Al3NPAs (Imm2) by r2SCAN → volume 17.1 A^3/atom
Mg2Ti4CN (P-3m1) by HSE12s → volume 14.7 A^3/atom
Pb3CdSSe3 (Cm) by r2SCAN → volume 27.1 A^3/atom
AuIn3Sb2Te2 (P-4m2) by r²SCAN+SOC → volume 34.3 A^3/atom
NbNiCuIn (F-43m) by PET-OMat-S (machine-learned potential) → volume 15.2 A^3/atom
AgCNS (Cm) by PET-OMAD-S (machine-learned potential) → volume 21.7 A^3/atom [measured: AgCNS (C2/c): volume = 18.00 Å³/atom (293 K, diffraction)]
ScAg2Si2 (I4/mmm) by SevenNet-l3i5 (machine-learned potential) → volume 17.9 A^3/atom
Al6P5As (P-4m2), -1.6% uniaxial strain along [001] by r2SCAN → volume 20.7 A^3/atom
Cu2SiS3 (Imm2), -0.75% biaxial strain in the (010) plane by HSE06 → volume 17.6 A^3/atom
Li3PS3 (R3m) by PBEsol → volume 17.8 A^3/atom
Pd3TeSe5 (R3) by PBEsol → volume 20.0 A^3/atom
CuAlSeS (Pm) by optB88-vdW → volume 24.8 A^3/atom
CsKPtH2 (R3m) by LDA → volume 25.9 A^3/atom
Y3Sc3RhSi2 (P-62m) by PBEsol → volume 21.8 A^3/atom
Zn2TiPbO6 (R3) by r2SCAN → volume 11.2 A^3/atom
ordered WS1.25Se0.75 (P3m1), at 1.5 GPa by CHGNet 0.3.0+D3(BJ) (machine-learned potential) → volume 18.0 A^3/atom
ordered Ga0.8Al0.2As0.4P0.6 (Imm2) by r2SCAN → volume 21.3 A^3/atom
MgZnS2 (P3m1), +2.4% biaxial strain in the (0001) plane by PET-OMat-S+D3(BJ) (machine-learned potential) → volume 21.4 A^3/atom
ordered Al0.5Ga0.5N (Pmn2_1) by r2SCAN → volume 10.9 A^3/atom
Hf3PtS3Se5 (P3m1), +1% biaxial strain in the (0001) plane by r²SCAN+rVV10 → volume 23.5 A^3/atom
Y3NiAl5 (P-62m) by HSE06 → volume 20.0 A^3/atom
ordered Ga0.5Al0.5P (P3m1), +3% uniaxial strain along [11-20] by r2SCAN → volume 20.7 A^3/atom
ordered HfTa0.5Nb0.5Si (Immm) by r2SCAN → volume 17.7 A^3/atom
TaAgCo4 (F-43m) by r2SCAN (remark: doubtful) → volume 12.8 A^3/atom
CaAs2 (Cmcm) by PBEsol → volume 21.4 A^3/atom
Hf2WPd (Cmmm) by PET-MAD-S 1.6 (machine-learned potential) → volume 18.1 A^3/atom
Cu3Ge (I4/mmm) by SCAN+rVV10 → volume 12.0 A^3/atom
L12 TaRh3, +2.4% uniaxial strain along [001] by HISS+SOC → volume 14.3 A^3/atom [measured: unstrained TaRh3 (Pm-3m): volume = 14.38 Å³/atom (diffraction)]
η-Ti3N2 (R-3m), at 15 GPa by HSE12 → volume 10.3 A^3/atom
PbSe2 (I4/mcm) by r2SCAN → volume 27.3 A^3/atom
NbCoPtSi2 (I-4m2) by PET-OMat-S (machine-learned potential) → volume 14.2 A^3/atom
LiTaSe3 (R3c) by r²SCAN+D3(BJ)-ATM → volume 21.7 A^3/atom